How well do first-principles methods describe Cs2CuCl4 (I4/mmm)?

Net moment. Measurements give 0.1557 μB (saturation moment per atom, tetragonal layered, in the basal plane, 2 K, SQUID magnetization) and 0.1457 μB (saturation moment per atom, along c, 2 K, magnetometry). Calculations give 0.09 μB/atom with DFT-PBE, 0.076 μB/atom with DFT-PBEsol and 0 μB/atom with DFT (LDA).